First-principles data

## trigonal Pt1 Se4 Sn1 [P-3m1], (0001) in-plane biaxial strain of +1.5%
rVV10 results
ε_⊥ (normal to the (0001) plane): -2.437 %

## hexagonal Ba1 Cl2 [P-62m]
DFT (PBEsol) results
reciprocal of the direction-averaged inverse hole effective mass: 1.086 m_0

## trigonal Se2 Ta1 Te2 W1 [P3m1], (0001) in-plane biaxial strain of -0.75%
PBE+D3(BJ) results
remark: doubtful
DOS near E_F (about ±0.4 eV): 0.476 states/eV per atom

## TiMoAl4 [F222]
DFT (PBE) results
DOS near E_F (about ±0.2 eV): 0.939 states/eV per atom
spin polarisation of the electronic states near the Fermi level: 4.34 %
maximum site-projected spin moment: 0.512 μ_B

## tetragonal Al1 Ga1 P2 [P-4m2], -0.75% strain applied along the [110] axis
GFN1-xTB (tight binding) results
lowest q = 0 optical phonon frequency ν_opt (minus sign if imaginary): 105.5 1/cm

## orthorhombic K1 La1 O6 Sn2 [Pmm2]
DFT (r2SCAN) results
remark: without LO-TO splitting
highest phonon wavenumber at q = 0 (without LO–TO splitting): 761 1/cm

## AlB2N3 [Amm2]
rVV10 results
ΔE_f: -1.00 eV per atom

## orthorhombic Al2 Co1 Pt2 [Imm2]
EAM (force field) results
remark: without LO-TO splitting
highest phonon wavenumber at q = 0 (without LO–TO splitting): 303 1/cm

## willemite-II Si3N4, (001) in-plane biaxial strain of +1%
r2SCAN+rVV10 results
remark: doubtful
reciprocal of the direction-averaged inverse hole effective mass: 1.326 m_0

## tetragonal BaNi2As2 [I4/mmm]
DFT (PBE) results
DOS(E_F): 0.740 states/eV per atom

## tetragonal B1 Cr1 Mn2 Si1 [I4/mcm]
DFT (PBE) results
total magnetic moment per atom: 0.80 μB per atom

## HfNiSi [F-43m], -2.25% biaxial strain in the (001) plane, other dimensions held
hybrid DFT (HSE06) results
theoretical lowest direct bandgap: 1.495 eV

## hexagonal P2 Zr1 [P6/mmm]
DFT (LDA) results
V/N: 15.6 Å^3/atom
observed: P2 Zr1 (Pnma): volume = 16.69 Å³/atom (diffraction)

## rhombohedral Ga1 In1 O3 [R3c], (0001) in-plane biaxial strain of +1.5%
DFT (PBEsol) results
static k value: 16.0

## AuCu3-type ScIn3 [Pm-3m]
DFT (PBEsol) results
remark: doubtful
mean Fermi velocity ⟨v_F⟩: 5.750 10⁵ m/s

## trigonal As2 In3 P1 [P3m1]
DFT (PBEsol) results
remark: doubtful
arithmetic mean of the Voigt and Reuss shear moduli: 25.20 GPa
aggregate Young's modulus Y (VRH): 66.13 GPa
elastic stiffness coefficient c11: 96.49 GPa
elastic stiffness coefficient c12: 46.89 GPa
elastic stiffness coefficient c13: 33.57 GPa
elastic stiffness coefficient c33: 106.8 GPa

## monoclinic Al6 Nb1 Ti1 [C2/m], (100) in-plane biaxial strain of -1%
rev-vdW-DF2 results
V/N: 15.7 Å^3/atom

## TiWO5 [Pmn21], +2.4% shear strain between [100] and [001]
DFT (PBEsol) results
mean nearest-neighbor separation: 1.807 Å
shortest Ti–neighbor distance in the first coordination shell: 1.698 Å
longest center-to-vertex distance in the Ti coordination polyhedron: 1.698 Å

## tetragonal In1 P1 S4 [I-4]
HSE06@PBE results
theoretical lowest direct bandgap: 3.482 eV
observed: band gap = 3.44 eV

## 2H-SnS2 [P-3m1]
GW (G0W0@PBEsol) results
theoretical lowest direct bandgap: 2.453 eV
observed: smallest direct gap = 2.88 eV (CdI2 type, single crystal, forbidden direct transitions, optical absorption)

## TaW2Mo3C6 [P3m1], -0.75% biaxial strain in the (0001) plane
PET-MAD-S 1.6 (machine-learned potential) results
V/N: 10.5 Å^3/atom

## rhombohedral Cd1 Se1 Te1 Zn1 [R3m]
HSE06@PBE results
theoretical lowest direct bandgap: 1.389 eV

## orthorhombic Ge1 O6 Si2 [C222], at 9 GPa
DFT (r2SCAN) results
theoretical lowest direct bandgap: 5.482 eV

## ZrGe3Si2N8 [Pm]
DFT (PBE) results
m_e*: 0.35 m_0